Simulation summary

In$_2$Ga$_2$AlAs$_5$ in I-4m2, biaxial ε$_∥$ = +0.8%, (001) plane / HSE / theoretical E$_g$^dir 1.030 eV / energy difference ΔE with respect to the unstrained lattice 1.026 meV per atom / mean in-plane normal stress in the tension-positive convention 0.812 GPa
CaSbO$_2$Cl in P2$_1$/m / TASK / theoretical E$_g$^dir 5.224 eV
GaAl4N5 in R3m, at 4 GPa / mBJ / theoretical E$_g$^dir 4.341 eV
alpha-CuGaO$_2$, +1.6% strain applied along the [0001] axis / mBJ / theoretical E$_g$^dir 2.474 eV; vs experiment: unstrained CuGaO2 (Pna21): band gap = 1.47 eV (powder, diffuse reflectance absorption edge)
Li6AsP in P-6m2 / r²SCAN+SOC / theoretical E$_g$^dir 2.499 eV
MgV$_2$S$_6$ in C2/m, (001) in-plane biaxial strain of +3%, no out-of-plane cell relaxation / SOGGA11-X / theoretical E$_g$^dir 3.209 eV
CdZn$_2$Se$_3$ in P3m1, at 1.5 GPa / HSE / theoretical E$_g$^dir 1.861 eV
Rb$_3$NbSeTe$_3$ in R3m, biaxial ε$_∥$ = +1.2%, (0001) plane / HSE / theoretical E$_g$^dir 1.940 eV
BeZn3S4 in P-43m / mTASK / theoretical E$_g$^dir 4.861 eV
HfGe$_3$O$_8$ in Cmmm / HSE / theoretical E$_g$^dir 3.864 eV
B$_4$P$_2$BiSb in P-4m2 / HSE / theoretical E$_g$^dir 0.973 eV / hole eff. mass (directional harmonic avg.) 0.225 m₀ / arithmetic mean of the Voigt and Reuss shear moduli 113.3 GPa / Young's modulus E in the Hill approximation 263.3 GPa / elastic stiffness c11 301.7 GPa / elastic stiffness c12 19.02 GPa
rocksalt PbSe in Fm-3m / vdW-DF-cx / theoretical E$_g$^dir 0.461 eV; vs experiment: smallest direct gap = 0.29 eV (rocksalt, 300 K, direct)
half-Heusler HfRhSb / DD-PBE0 / theoretical E$_g$^dir 1.920 eV
InAlPAs in Cc / HSE / theoretical E$_g$^dir 2.067 eV
CsNaLi$_2$Se$_2$ in P4mm / HSE / theoretical E$_g$^dir 2.911 eV
InS in Pnnm, biaxial ε$_∥$ = +0.5%, (001) plane / HSE / theoretical E$_g$^dir 2.517 eV; vs experiment: unstrained InS (orthorhombic, Pnnm): smallest direct gap = 2.58 eV (single crystal, 10 K, optical absorption)
Pt$_4$S$_7$Te in R3m / HSE / theoretical E$_g$^dir 1.596 eV / hole eff. mass (directional harmonic avg.) 1.063 m₀ / arithmetic mean of the Voigt and Reuss shear moduli 30.23 GPa / Young's modulus E in the Hill approximation 77.47 GPa / elastic stiffness c11 100.7 GPa / elastic stiffness c12 37.08 GPa
AgCuZnSiSe$_4$ in I-4, biaxial ε$_∥$ = +1%, (100) plane / r²SCAN / theoretical E$_g$^dir 0.681 eV
4H-GeC / HSE / theoretical E$_g$^dir 4.242 eV
CdMg5S4Te2 in P3m1 / SCAN / theoretical E$_g$^dir 1.515 eV
Ga$_2$Al$_2$PN$_3$ in Pmm2 / HSE / theoretical E$_g$^dir 0.605 eV
K3Ag3Bi2 in R-3m / DD-r²SCANH+SOC / theoretical E$_g$^dir 1.457 eV
InAl3Ga2N6 in Cm / r²SCAN+D3(BJ) / theoretical E$_g$^dir 2.958 eV
Ga$_2$AlP$_2$N in Cm / evGW@r²SCAN / theoretical E$_g$^dir 1.726 eV
Te$_2$Se in R3m, biaxial ε$_∥$ = -3%, (0001) plane / HSE06+D3(BJ) / theoretical E$_g$^dir 1.070 eV
zincblende BeTe, -0.75% strain applied along the [001] axis / GLLB-SC / theoretical E$_g$^dir 4.852 eV; vs experiment: unstrained BeTe (zinc blende, F-43m): smallest direct gap = 4.1 eV (300 K, optical reflection)
zinc-blende SiGe in F-43m, -0.5% uniaxial strain along [110] / HSEsol / theoretical E$_g$^dir 2.523 eV
chalcopyrite MgSnAs2 in I-42d / HSE / theoretical E$_g$^dir 1.273 eV
HgPb$_3$Se$_3$Te in R3m, at 6 GPa / HSE (remark: doubtful) / theoretical E$_g$^dir 0.441 eV
Cs$_4$H$_2$ClBr in P2/m, at 6 GPa / HSE / theoretical E$_g$^dir 3.924 eV
LiNbO3 in P-1 / HSE / theoretical E$_g$^dir 5.239 eV; vs experiment: LiNbO3 (R3c): smallest direct gap = 4.12 eV (optical absorption)
CdZn$_5$S$_4$Se$_2$ in P3m1, at 1 GPa / HSE / theoretical E$_g$^dir 2.549 eV